Calculated properties

In4AlAsSb4 (R3m) | r2SCAN (remark: doubtful) | κL along the c axis at room temperature 8.838 W m-1 K-1
W2TaVC4 (R-3m) | r2SCAN | E_form -0.22 eV per atom
CaMnBr5Cl (P1) | r2SCAN+rVV10 | average volume per atom 29.1 Å³/atom
Sc2RuCd2 (I4/mmm), fixed Sc2RuZn2 cell | HSE06 | near-Fermi-level density of states (DOS, window half-width ≈ 0.2 eV) 0.241 states/eV per atom
Mg3AuAl3Si2 (P-62m) | TM | near-Fermi-level density of states (DOS, window half-width ≈ 0.2 eV) 0.281 states/eV per atom
HfZrMo2 (Fm-3m), fixed HfTaMo2 cell | MGGAC (remark: doubtful: the average over energy may be far from the value at the Fermi level itself, and can even change the other way) | near-Fermi-level density of states (DOS, window half-width ≈ 0.2 eV) 1.546 states/eV per atom
ScGaAl2N4 (P3m1), at 1.5 GPa | r2SCAN | average volume per atom 11.6 Å³/atom
HfSnO4 (C2/c), ε_biax = -0.75% in the (100) plane | r2SCAN | static εr 21.0
Sr2GaO4 (I4/mmm) | PBEsol | second-order elastic constant C44 34.31 GPa | Poisson's ratio (Voigt–Reuss–Hill average) 0.337 | polycrystalline longitudinal sound velocity 5.579 km/s | polycrystalline shear wave velocity 2.768 km/s | elastic Debye temperature θD 389.4 K
Mg3CdS4 (Cmmm) | PET-OMat-S (machine-learned potential) | average volume per atom 18.7 Å³/atom
CrZrWN3 (P3m1) | optB88-vdW | near-Fermi-level density of states (DOS, window half-width ≈ 0.2 eV) 0.488 states/eV per atom
InGaV2O8 (C2/m) | DD-RSH-CAM | theoretical band gap 6.38 eV
TiGeO4 (I-4m2) | rigid-ion Morse (force field) | E_mix (ref. TiO2 and GeO2, both I41/amd) 8.506 meV/atom
SrMg2P2 (P-3m1) | HSE06 | average volume per atom 23.1 Å³/atom
Ti2HfNbRu4 (P4/mmm) | HSE06 | E_form -0.82 eV per atom
Al7As4Sb3 (R3m) | PBEsol | hole effective mass (harmonic mean over directions) 0.258 m₀ | modulus of rigidity (Hill average) 33.83 GPa | isotropic Young's modulus in the Voigt–Reuss–Hill (VRH) scheme 85.92 GPa | second-order elastic constant C11 112.7 GPa | second-order elastic constant C12 38.74 GPa
tetragonal SrMoO4 | PET-OMat-S (machine-learned potential) | average lattice thermal conductivity at room temperature 2.632 W m-1 K-1 | lattice thermal conductivity κ⊥ (normal to c) at room temperature 2.818 W m-1 K-1 | κL along the c axis at room temperature 2.259 W m-1 K-1 | isotopically pure lattice thermal conductivity κ_pure at room temperature, averaged over x, y and z 2.680 W m-1 K-1 [measured: thermal conductivity = 0.04 W/(cm K) (scheelite, single crystal, along a), thermal conductivity = 4.04 W/(m K) (in the basal plane, 295 K, quoted from Flournoy and Brixner 1965), thermal conductivity = 4.2 W/(m K) (tetragonal, single crystal, along c, 300 K)]
HfZr3P2 (I4mm) | PBEsol+SOC | theoretical band gap 0.00 eV
Mn2OsAl3 (P4/mmm) | r2SCAN (remark: doubtful) | bulk modulus K 139 GPa
FrKBrCl (P2/m) | r2SCAN+D3(BJ) | average volume per atom 39.7 Å³/atom
rock-salt CsI | PBEsol | modulus of rigidity (Hill average) 4.43 GPa | isotropic Young's modulus in the Voigt–Reuss–Hill (VRH) scheme 11.57 GPa | energy relative to the CsCl-type phase 3.59 meV/atom | Poisson's ratio (Voigt–Reuss–Hill average) 0.307 | polycrystalline longitudinal sound velocity 2.030 km/s [measured: CsI (CsCl type, Pm-3m): shear modulus = 7.3 GPa, Poisson's ratio = 0.254 (295 K, Hill average of measured single-crystal constants, ultrasonic pulse), longitudinal speed of sound = 2.225 km/s (286 K, Hill average of single-crystal elastic constants, ultrasonic pulse); CsI (Pm-3m): Young's modulus = 18 GPa]
AgRhSe2 (R3m) | PBEsol | near-Fermi-level density of states (DOS, window half-width ≈ 0.2 eV) 0.301 states/eV per atom | Fermi velocity averaged over the Fermi surface 1.948 10⁵ m/s | second-order elastic constant C11 124.4 GPa | second-order elastic constant C12 73.77 GPa | second-order elastic constant C13 82.31 GPa | second-order elastic constant C33 112.8 GPa
TiNbWCu (Pmmm) | MACE-MPA-0 (machine-learned potential) (remark: without LO-TO splitting) | maximum zone-center phonon frequency (no LO-TO splitting) 222 1/cm
TiIrP (P-62m) | HSE06 | E_form -1.16 eV per atom
AgMnInTe3 (P1) | PET-OMat-S (machine-learned potential) | average volume per atom 33.8 Å³/atom
In4NPSbAs (I-4) | LDA | average volume per atom 24.4 Å³/atom
wolframite-type ScTaO4 (P2/c), +1.5% biaxial strain in the (010) plane | r2SCAN | wavenumber of the lowest-lying optical phonon at the Brillouin zone centre (negative if imaginary) 112.3 1/cm
Hf2Zr3NbN6 (P-62m) | SevenNet-l3i5 (machine-learned potential) (remark: without LO-TO splitting) | maximum zone-center phonon frequency (no LO-TO splitting) 729 1/cm
Hf3TiAl2C2 (P3m1) | PBEsol | wavenumber of the lowest-lying optical phonon at the Brillouin zone centre (negative if imaginary) 58.60 1/cm | phonon-limited in-plane resistivity ρab at room temperature 10.49 μΩ·cm | phonon-limited resistivity along the c axis at room temperature 42.56 μΩ·cm | electron-phonon mass enhancement parameter λ 0.191 | electron mean free path at room temperature 12.94 nm
Co2RuSn (Fm-3m) | HSE06 (remark: doubtful: the cell is unstable against strain in DFT) | polycrystalline longitudinal sound velocity 4.988 km/s | polycrystalline shear wave velocity 2.703 km/s | elastic Debye temperature θD 369.1 K
LuGaO3 (R-3c) | PBEsol (remark: doubtful) | hole effective mass (harmonic mean over directions) 1.076 m₀
Mo2Ti3Mn (R-3m) | AM05 | average volume per atom 14.7 Å³/atom